First-principles data

Formula, Space group, System, Theory, Remark, Result, expt.
SrLa2O4, Fd-3m, "S replacing O (SO), 1 out of 16", HISS, -, calculated widest gap near the Fermi level 5.085 eV; calculated gap between filled and empty levels 5.085 eV, -
Ca2Au3Sn2, C2/m, "neutral Sn-site vacancy (VSn) (11-fold site), relative to the pure elements, supercell of 42 atoms", GGA-PBEsol, -, defect formation energy 2.40 eV, -
ZrTiCu, P4/nmm, -, GGA-PBEsol, without LO-TO splitting, top optical phonon 294 cm⁻¹, -
Ti10Ga6C, P-31m, "Ge substituting for Ga, 1 in 18", HISS, -, density of states within about 0.4 eV of the Fermi level 0.555 states/eV per atom, -
WIr3Co2, -, "(110) film, about 8 Å thick (on the ordered crystal's own axes), with Ni for the outermost Co", r²SCAN, -, density of states within about 0.2 eV of the Fermi level 1.051 states/eV per atom; spin polarisation near the Fermi level -25.34 %; largest spin moment on one atom 1.753 μB, -
La2Ir4RhGe3, P-4m2, "neutral La-on-Ir antisite (site 3 of 3), 30-atom cell, from the pure elements", PET-OMAD-S (machine-learned potential), -, defect formation energy 0.82 eV, -
Pd2AuZn6, P-62m, "(10-10) surface, 6.4 Å film", GGA-PBEsol, -, density of states within about 0.2 eV of the Fermi level 0.404 states/eV per atom, -
cubic perovskite KCuF3, -, "neutral F-site vacancy (VF), supercell of 40 atoms", r²SCAN, -, density of states within about 0.4 eV of the Fermi level 0.330 states/eV per atom, -
Rh2Si, Pnma, "Ga substituting for Si, 1 in 8", SG4, doubtful: it includes the strain energy of another functional's geometry, substitution energy 1.02 eV, -
In7GaSe8, P3m1, "neutral In-on-Se antisite (InSe) (site 7 of 8), relative to the pure elements, supercell of 48 atoms", r²SCAN+D3(BJ), doubtful, defect formation energy 3.33 eV, -
RbMgCrBr6, P312, "(11-20) surface, 13.3 Å thick film", r²SCAN+rVV10, -, ionization potential 6.94 eV, -
Cu2SnS3, Cmc21, "(100) surface, 5.7 Å thick film", r²SCAN, -, electron affinity 4.40 eV, -
Ti2Sn2SSe7, Cm, "atomically thin sheet, 2-layer", rVV10, -, calculated band gap 0.00 eV, -
MgHg2Se2S, P1, -, r²SCAN, -, density 6.272 g/cm³; mean distance to the nearest neighbour 2.546 Å; lattice constant a 7.339 Å; lattice constant b 7.374 Å; lattice constant c 7.375 Å; mean distance from S to its 4 nearest neighbours 2.533 Å, -
β-BeH2O2, -, "P replacing O (PO) (site 2 of 2), 1 out of 16", r²SCAN+D3(BJ)-ATM, doubtful, calculated widest gap near the Fermi level 2.188 eV, -
YNi4Sn6, I-42m, "(001) surface, 4.6 Å thick film", HSE12s, -, work function 4.37 eV, -
CaMoO4, C2/c, "Sc substituting for Mo, 1 in 4", GGA-PBEsol, -, calculated widest gap near the Fermi level 2.467 eV; calculated gap between filled and empty levels 0.170 eV, "undoped CaMoO4 (I41/a): band gap = 4.76 eV (single crystal, optical absorption edge)"
Cr16CoNi, C2/m, -, BEEF-vdW, -, density of states within about 0.4 eV of the Fermi level 1.131 states/eV per atom; spin polarisation near the Fermi level 2.04 %; largest spin moment on one atom 1.322 μB, -
La2IrPt3Si4, P-4m2, "neutral C interstitial (C_i), relative to the pure elements, supercell of 40 atoms", r²SCAN, -, defect formation energy 2.57 eV, -
W3B4, Immm, -, r²SCAN, -, volume 9.7 Å³ per atom, -
CaZrSi2O7, C2, "B substituting for Si, 1 in 6", SevenNet-l3i5 (machine-learned potential), -, substitution energy 3.69 eV, -
Y2Pt2Sn, P4/mbm, -, MACE-MPA-0 (machine-learned potential), -, energy of formation -1.14 eV per atom, -
SrMgHfPt2, I-4m2, "Co substituting for Pt, 1 in 10", PET-OMat-S (machine-learned potential), -, substitution energy 2.28 eV, -
NaAlSe2, I-42d, -, HSE, -, calculated widest gap near the Fermi level 3.697 eV; calculated gap between filled and empty levels 3.697 eV, -